DFT results

Task: estimate the SevenNet-l3i5 (machine-learned potential) result for monoclinic ScGa2AlN4 (scandium gallium aluminum nitride) (Cm).
Answer: atomic volume 9.9 Å^3/atom

Q: What does HSE06@PBE give for hexagonal trirubidium antimonide (0001) (P63/mmc) (t_film = 16.7 Å)?
A: The valence band maximum below the vacuum level is 2.45 eV.
When Rb3Sb (P63/mmc) is measured, the ionisation energy is 2.2 eV (film, effective photoemission threshold of photocathode).

Q: What does PET-OMat-S (machine-learned potential) give for orthorhombic In4AlGaP4As2 (C222)?
A: The bulk modulus is 60 GPa.

Task: estimate the PBEsol result for hexagonal trinickel nitride (remark: doubtful: it includes the strain energy of another functional's geometry).
Answer: E_form -0.12 eV/atom

Task: estimate the PBE result for a nanosheet of tetragonal iron monosulfide (FeS) (P4/nmm) (1 layer thick).
Answer: N(E) within ~0.2 eV of EF 0.516 states/eV per atom

Task: estimate the PBE result for the (100) surface of InGa2PAs2 (I-4m2) (4.0 Å film).
Answer: EA 3.83 eV

Task: estimate the PBE result for cobalt incorporated on the platinum sublattice (6-fold site) in orthorhombic Pt3ZnO6 (platinum zinc oxide) (Cmmm) (substitution level 1/12).
Answer: substitution energy -1.18 eV

Task: estimate the PBEsol0 result for orthorhombic ordered In0.75Al0.25N (Pmmm).
Answer: calculated bandgap energy 1.93 eV

Task: estimate the PBE result for a nanosheet of monoclinic WMoS3Se (Cm) (1 layer thick).
Answer: calculated smallest valence-to-conduction band gap at the same k-point 1.815 eV

Task: estimate the PBEsol result for hexagonal Ti3Ag intermetallic (P63/mmc).
Answer: atomic volume 16.5 Å^3/atom
Experiment gives Ti3Ag (P4/mmm) a volume of 17.31 Å³/atom (diffraction).

Q: What does r²SCAN give for a (100) slab of monoclinic Sc3In2GaN6 (scandium indium gallium nitride) (C2/m) (t_film = 14.5 Å)?
A: The valence band maximum below the vacuum level is 4.14 eV.

Q: What does r2SCAN+D3(BJ)-ATM give for chalcopyrite cadmium germanium diarsenide (110) (t_film = 8.4 Å)?
A: The EA is 4.40 eV.